Computed values

At the PBEsol level, PrZnSbO [P4/nmm] shows an a-axis length of 4.080 Å and a c-axis lattice parameter of 9.454 Å. As measured, it has a = 4.188 Å (293 K, Guinier powder X-ray diffraction).
At the r²SCAN level, barium-site lanthanum in BaAg6P2 [P4/mmm] (1/4 substitution) shows an a-axis length of 4.280 Å, a c-axis lattice parameter of 9.507 Å, an average distance from the dopant site to its 16 nearest neighbors of 3.339 Å and a volume change per atom of -4.437 %.
At the PBEsol level, Mn6FeCo [P4/mmm] (remark: doubtful) shows an a-axis length of 4.925 Å and a c-axis lattice parameter of 3.448 Å.
According to HSE06, francium-site rubidium in FrLiMgTe2 [I-4m2] (1/5 substitution) has an a-axis length of 4.654 Å, a c-axis lattice parameter of 15.87 Å, an average distance from the dopant site to its 8 nearest neighbors of 4.049 Å and a volume change per atom of -1.278 %.
At the r²SCAN level, Re substituting for Si (site 2 of 2) in Pd2Si [P-62m] (16.7% Re) shows an a-axis length of 6.677 Å, a c-axis lattice parameter of 3.379 Å, an average distance from the dopant site to its 9 nearest neighbors of 2.680 Å and a volume change per atom of 2.761 %.
At the PBEsol level, ZnIn8 [I4/mmm] shows an a-axis length of 9.847 Å, a c-axis lattice parameter of 4.466 Å, a theoretical density of 7.545 g/cm^3, an average nearest-neighbour interatomic distance of 3.175 Å and a separation of the closest pair of atoms of 3.161 Å.
At the r2SCAN+rVV10 level, Ni substituting for Bi (next to 3 S) in Bi3Te2S [P-3m1] (1 in 18) shows an a-axis length of 4.264 Å, a c-axis lattice parameter of 23.80 Å, an average distance from the dopant site to its 3 nearest neighbors of 2.376 Å and a volume change per atom of -2.693 %.
At the r²SCAN level, nitrogen-site carbon (site 2 of 4) in ScGa3Al2N6 [R3] (1/24 substitution) shows an a-axis length of 5.612 Å, a c-axis lattice parameter of 15.22 Å, an average distance from the dopant site to its 4 nearest neighbors of 2.033 Å and a volume change per atom of 0.527 %.
According to r²SCAN, copper-site magnesium in L11 PtCu [R-3m] (1/16 substitution) has an a-axis length of 2.734 Å, a c-axis lattice parameter of 12.71 Å, an average distance from the dopant site to its 12 nearest neighbors of 2.724 Å and a volume change per atom of 0.810 %.
According to r²SCAN, Pb substituting for Al (next to 6 Al and 6 Mn) in MnAl2 [Cmcm] (1 in 24) (remark: not the ground state) has an a-axis length of 3.745 Å, a unit-cell parameter b of 12.20 Å, a c-axis lattice parameter of 3.766 Å, an average distance from the dopant site to its 12 nearest neighbors of 2.814 Å and a volume change per atom of 2.878 %.
At the r²SCAN level, sulfur-site silicon in cubic cadmium(II) sulfide [F-43m] (1/16 substitution) shows an a-axis length of 5.904 Å, an average distance from the dopant site to its 4 nearest neighbors of 2.596 Å and a volume change per atom of 0.857 %.
According to r²SCAN, oxygen-site carbon in scrutinyite (lead(IV) oxide) (1/16 substitution) has an a-axis length of 5.286 Å, a unit-cell parameter b of 6.508 Å, a c-axis lattice parameter of 5.492 Å, an average distance from the dopant site to its 3 nearest neighbors of 2.065 Å and a volume change per atom of 14.43 %.
At the rVV10 level, Bi3SbSTe5 [Cm] shows an a-axis length of 7.624 Å, a unit-cell parameter b of 4.402 Å and a c-axis lattice parameter of 20.36 Å.
According to r²SCAN, nickel-site cobalt (site 2 of 2) in RuNi4Si10 [C2/m] (1/12 substitution) has an a-axis length of 6.598 Å, a unit-cell parameter b of 3.814 Å, a c-axis lattice parameter of 15.96 Å, an average distance from the dopant site to its 8 nearest neighbors of 2.310 Å and a volume change per atom of -0.533 %.
According to PBEsol, Ag substituting for Cu in Co4Cu [P-6m2] (25% Ag) has an a-axis length of 2.489 Å, a c-axis lattice parameter of 20.27 Å, an average distance from the dopant site to its 12 nearest neighbors of 2.624 Å and a volume change per atom of 2.966 %.
At the r²SCAN level, Pt3AuZn4 [P4/mmm] shows an a-axis length of 2.870 Å, a c-axis lattice parameter of 14.12 Å, a theoretical density of 14.90 g/cm^3, an average nearest-neighbour interatomic distance of 2.665 Å and a separation of the closest pair of atoms of 2.639 Å.
At the r²SCAN level, sulfur-site chlorine in Cu2CdSiS2Se2 [C2] (1/8 substitution) shows an a-axis length of 11.92 Å, a unit-cell parameter b of 5.675 Å, a c-axis lattice parameter of 5.655 Å, an average distance from the dopant site to its 4 nearest neighbors of 2.961 Å and a volume change per atom of 2.894 %.
At the r²SCAN level, Hf3Co4Si4 [Immm] shows an a-axis length of 3.733 Å, a unit-cell parameter b of 6.404 Å, a c-axis lattice parameter of 12.52 Å, a theoretical density of 9.803 g/cm^3, an average nearest-neighbour interatomic distance of 2.414 Å and an average bond length from Hf to its 6 closest atoms of 2.722 Å.
At the PBEsol level, RhPtPd6 [P4/mmm] shows an a-axis length of 3.866 Å and a c-axis lattice parameter of 7.737 Å.
At the r²SCAN level, MgYSn2 [I-42m] shows an a-axis length of 8.181 Å and a c-axis lattice parameter of 11.95 Å.
At the r²SCAN level, Fe substituting for Mn in TiMo2Mn [F-43m] (1 in 8) shows an a-axis length of 6.115 Å, an average distance from the dopant site to its 8 nearest neighbors of 2.651 Å and a volume change per atom of -0.118 %.
At the r²SCAN level, Ge substituting for Si in Co2PdSi2 [P4/mbm] (1 in 12) shows an a-axis length of 6.643 Å, a c-axis lattice parameter of 2.632 Å, an average distance from the dopant site to its 11 nearest neighbors of 2.512 Å and a volume change per atom of 0.831 %.
At the r²SCAN level, silicon-site silver in B20 nickel monosilicide (1/16 substitution) shows an a-axis length of 4.482 Å, an average distance from the dopant site to its 7 nearest neighbors of 2.580 Å and a volume change per atom of 1.196 %.
At the r²SCAN level, Re substituting for Mo (next to 8 Mo and 4 Ni) in Mo6PtNi [P4/mmm] (1 in 24) shows an a-axis length of 3.910 Å, a c-axis lattice parameter of 7.747 Å, an average distance from the dopant site to its 12 nearest neighbors of 2.703 Å and a volume change per atom of -0.197 %.
At the r²SCAN level, hafnium-site niobium in HfTi4Al2C3 [R3m] (1/4 substitution) shows an a-axis length of 3.102 Å, a c-axis lattice parameter of 48.85 Å, an average distance from the dopant site to its 3 nearest neighbors of 2.174 Å and a volume change per atom of -0.729 %.
At the r²SCAN level, Cd substituting for Ag in Sr2YAg2 [P4/mbm] (1 in 12) shows an a-axis length of 8.167 Å, a c-axis lattice parameter of 4.760 Å, an average distance from the dopant site to its 9 nearest neighbors of 3.340 Å and a volume change per atom of 0.934 %.
At the HSE06 level, Sr4PbSe5 [I4/m] shows an a-axis length of 9.895 Å, a c-axis lattice parameter of 6.244 Å, a theoretical density of 5.174 g/cm^3, an average nearest-neighbour interatomic distance of 3.118 Å and a separation of the closest pair of atoms of 3.117 Å.
According to r²SCAN, Ag6InSb [P-6m2] has an a-axis length of 6.052 Å and a c-axis lattice parameter of 4.779 Å.
At the r²SCAN level, Al substituting for Co (8-fold site) in Co5Si3 [P63/mcm] (1 in 20) shows an a-axis length of 6.655 Å, a c-axis lattice parameter of 4.649 Å, an average distance from the dopant site to its 8 nearest neighbors of 2.454 Å and a volume change per atom of 1.934 %.
At the r²SCAN level, In2Al3P4As [Imm2] shows an a-axis length of 4.014 Å, a unit-cell parameter b of 20.04 Å, a c-axis lattice parameter of 5.678 Å, a theoretical density of 3.703 g/cm^3, an average nearest-neighbour interatomic distance of 2.411 Å and an average bond length from Al to its 4 closest atoms of 2.394 Å.
According to r²SCAN, Ni substituting for V in Ta4VN5 [P-6m2] (1 in 4) has an a-axis length of 2.923 Å, a c-axis lattice parameter of 14.11 Å, an average distance from the dopant site to its 6 nearest neighbors of 2.239 Å and a volume change per atom of 0.735 %.
According to r²SCAN, niobium-site magnesium (11-fold site) in pentaniobium trisilicide [Fmmm] (1/20 substitution) has an a-axis length of 9.305 Å, a unit-cell parameter b of 9.333 Å, a c-axis lattice parameter of 11.91 Å, an average distance from the dopant site to its 11 nearest neighbors of 2.911 Å and a volume change per atom of 0.427 %.